Formula & Space group & lab value & Theory & Remark & Volume [Å³ per atom] \\
\hline
Ga4Sb2AsP & P-42m & - & DFT-PBEsol & - & 24.8 \\
InN & F-43m & InN (P63mc): volume = 15.39 Å³/atom (diffraction) & GFN1-xTB (tight binding) & - & 17.4 \\
MgGeSi2O6 & R3 & - & DFT (LDA) & - & 11.2 \\
Sr2ZrTiO6 & I4/m & - & DFT-PBEsol & - & 12.7 \\
SnSSe & C2/m & - & r2SCAN+D3(BJ) & - & 24.7 \\
K2PdAs2 & Cmcm & - & DFT-PBE & - & 29.0 \\
AlCu & C2/m & - & PET-OMat-S (machine-learned potential) & doubtful: it relaxed to a cell whose proportions differ from the given one's by over 8% & 13.5 \\
HfV2H4 & I41/a & - & PET-OMat-S (machine-learned potential) & - & 8.2 \\
PbAs2O6 & P-31m & - & DFT-r2SCAN & - & 12.7 \\
Ca2SbCl & P3m1 & - & PET-MAD-S 1.6 (machine-learned potential) & - & 34.1 \\
sulfur & P3121 & S (Fddd): volume = 26.15 Å³/atom (293 K, diffraction) & PBE+D3(BJ) & doubtful & 23.3 \\
cubic cesium silver antimony chloride & - & volume = 30.32 Å³/atom (213 K, diffraction) & DFT-r2SCAN & - & 30.6 \\